ZrTe3O8 [Ia-3] was studied in DFT-PBEsol, where its formation energy from the elements equals -1.68 eV/atom.
ZnHoCsTe3 [Cmcm] was studied in r2SCANh, where its formation energy from the elements equals -1.36 eV/atom.
Experiment gives Cr2O3 (R-3c) a formation enthalpy of -272.4 kcal/mol (eskolaite, 298 K). Within PBE+D3, chromic oxide [R-3c] is found to have a formation energy from the elements of -1.99 eV/atom.
CuDyGe [P63mc] was studied in r2SCAN+D3, where its formation energy from the elements equals -0.78 eV/atom.
diphosphorus pentaselenide [P21/c] was studied in DFT (LDA), where its formation energy from the elements equals 0.03 eV/atom.
In experiments on AgTi2 (I4/mmm), the formation enthalpy is -6.901 kJ/mol (powder, direct synthesis calorimetry). Within DFT-PBE, AgTi2 [I4/mmm] is found to have a formation energy from the elements of -0.07 eV/atom.
L12 PtFe3 [Pm-3m] was studied in HSE06+D3, where its formation energy from the elements equals -0.23 eV/atom.
Within DFT-PBE, trititanic acid [C2/m] is found to have a formation energy from the elements of -2.48 eV/atom.
Measurements on Cr5B3 (I4/mcm) find a formation enthalpy of -248.9 kJ/mol (tetragonal, 298 K). Cr5B3 [I4/mcm] was studied in r2SCAN+D3, where its formation energy from the elements equals -0.31 eV/atom.
Measurements on CeC2 (I4/mmm) find a formation enthalpy of -97.069 kJ/mol (298 K). Within PET-OMat (a learned potential that was trained on PBE), at its own relaxed structure and not DFT's, tetragonal CeC2 [I4/mmm] is found to have a formation energy from the elements of -0.18 eV/atom.
As measured, CuBr (F-43m) has a formation enthalpy of -104.6 kJ/mol (sphalerite). γ-cuprous bromide [F-43m] was studied in rev-vdW-DF2, where its formation energy from the elements equals -0.24 eV/atom.
In experiments on Li2Te (Fm-3m), the formation enthalpy is -355.64 kJ/mol (298.15 K). Within HSE06+D3, antifluorite dilithium telluride [Fm-3m] is found to have a formation energy from the elements of -1.20 eV/atom.
In the lab, Ti2Ga (P63/mmc) shows a formation enthalpy of -117 kJ/mol (powder, 298 K, direct synthesis calorimetry). Within vdW-DF3-opt2, Ti2Ga [P63/mmc] is found to have a formation energy from the elements of -0.41 eV/atom.
A15 triniobium germanide was studied in DFT-r2SCAN, where its formation energy from the elements equals -0.34 eV/atom.
K2CuNbS4 [Fddd] was studied in DFT (LDA), where its formation energy from the elements equals -1.08 eV/atom.
Within r2SCANh, Heusler MnRu2Si [Fm-3m] is found to have a formation energy from the elements of -0.61 eV/atom.
Within revPBE, PdK2Se10 [Pbam] (remark: it relaxed far from the starting structure) is found to have a formation energy from the elements of -0.38 eV/atom.
As measured, GaN (P63mc) has a formation enthalpy of -160 kJ/mol (298 K, thermochemical tables). Within BEEF-vdW, gallium(III) nitride is found to have a formation energy from the elements of -0.40 eV/atom.
Within revPBE+D3, YTe3 [Cmcm] is found to have a formation energy from the elements of -0.99 eV/atom.
Au3Y [Pmmn] was studied in r2SCAN+D3, where its formation energy from the elements equals -0.76 eV/atom.
Measurements on V3Ge (Pm-3n) find a formation enthalpy of -141.2 kJ/mol (cubic, 298 K). A15 V3Ge [Pm-3n] was studied in DFT-PBE, where its formation energy from the elements equals -0.33 eV/atom.
Within revPBE+D3, defect chalcopyrite HgGa2S4 [I-4] is found to have a formation energy from the elements of -0.59 eV/atom.
Experimentally, ZrCl4 (P2/c) has a formation enthalpy of -234.17 kcal/mol, or -2.0309 eV/atom (298 K, chlorination calorimetry). Within PBE0, zirconium(IV) chloride [P2/c] is found to have a formation energy from the elements of -1.99 eV/atom.
Experimentally, CeO2 (Fm-3m) has a formation enthalpy of -1089.4 kJ/mol (298 K). Within vdW-DF2, ceria (cerium(IV) oxide) is found to have a formation energy from the elements of -3.79 eV/atom.